hexagonal Cs1 Li1 S1(11-20) surface in No. 194, 8.5-Å-thick slab by HSE06@PBE → theoretical bandgap energy 3.00 eV
monoclinic ordered Ga0.75Al0.25P0.25As0.75(010) surface in No. 8, 9.9-Å-thick slab by PBEsol → theoretical bandgap energy 0.71 eV
rhombohedral bismuth(III) telluride in No. 166, free-standing 2D crystal, 1L by HSE06@PBE → theoretical bandgap energy 1.49 eV [expt.: Bi2Te3 (rhombohedral tetradymite, R-3m): band gap = 0.14 eV (film, 10 layers, 300 K, ARPES)]
tetragonal ordered Ga0.2Al0.8As(100) surface in No. 82, 13.5-Å-thick slab by HSE06 → theoretical bandgap energy 1.09 eV
monoclinic tungsten disulphide in No. 8 by HSE06@PBE → theoretical bandgap energy 1.38 eV [expt.: WS2 (2H, P63/mmc): band gap = 1.35 eV]
w-boron nitride(11-20) surface in No. 186, 6.4-Å-thick slab by PBE → theoretical bandgap energy 3.62 eV [expt.: bulk BN (hexagonal, P63/mmc): band gap = 6.4 eV (approximate)]
orthorhombic indium monosulfide by HSE06@PBE → theoretical bandgap energy 1.50 eV [expt.: band gap = 1.9 eV (single crystal, 300 K, optical measurements)]
trigonal Pt3 S1 Se5 in No. 157, free-standing 2D crystal, layer count 3 by LDA (remark: doubtful: so small a gap may close between the k-points) → theoretical bandgap energy 0.03 eV
hexagonal Ag1 Li3 in No. 194 by RPBE → theoretical bandgap energy 0.00 eV
β-Zr2N2S(11-20) surface, 7.1-Å-thick slab by PBE → theoretical bandgap energy 1.66 eV [expt.: Zr2N2S (P63/mmc): optical gap = 2.9 eV (film, nanostructure, 99 nm, ellipsometry)]
anatase hafnia(001) surface, 7.8-Å-thick slab by HSE06@PBE → theoretical bandgap energy 5.53 eV [expt.: bulk HfO2 (monoclinic, P21/c): band gap = 6.0 eV (approximate)]
NaMoO2 in R-3m, (11-20) surface, 7.1 Å film by RPBE → theoretical bandgap energy 0.00 eV
body-centered cubic sodium by PBE → theoretical bandgap energy 0.00 eV [expt.: band gap = 0 eV (bcc, a metal, no gap)]
monoclinic Bi3 Sb1 Te6 in No. 6, free-standing 2D crystal, layer count 2 by HSE06@PBE → theoretical bandgap energy 0.77 eV
purple plague (AuAl2) in Fm-3m by r2SCAN → theoretical bandgap energy 0.00 eV [expt.: band gap = 0 eV (a metal, no gap)]
orthorhombic tin(II) sulfide(010) surface in No. 62, 8.0-Å-thick slab by HSE06 → theoretical bandgap energy 1.61 eV [expt.: bulk SnS (Pnma): band gap = 1.09 eV]
trigonal Ag1 Cr2 K1 O8 Rb2 in No. 164 by vdW-DF-cx → theoretical bandgap energy 2.45 eV
Na2MgPb in P63/mmc by HSE06+D3(BJ) → theoretical bandgap energy 0.00 eV [expt.: band gap = 0 eV (metallic, no gap)]
orthorhombic Bi2 Li9 Sb1(001) surface in No. 71, 7.0-Å-thick slab by HSE06@PBE → theoretical bandgap energy 1.03 eV
orthorhombic Cd1 Hg1 Mg1 Te3 in No. 21 by HSE06@PBE → theoretical bandgap energy 1.29 eV
In2GaN3 in Cmc21, (100) surface, 15.6 Å film by PBE0@PBE → theoretical bandgap energy 1.82 eV
TiTaVC3 in I4mm by PBEsol → theoretical bandgap energy 0.00 eV
tetragonal ordered Hf0.5Zr0.5O2(100) surface in No. 119, 4.0-Å-thick slab by HSE06@PBE → theoretical bandgap energy 6.27 eV
monoclinic ordered SnPb3Se2.5TeS0.5 in No. 6 by PBE → theoretical bandgap energy 0.22 eV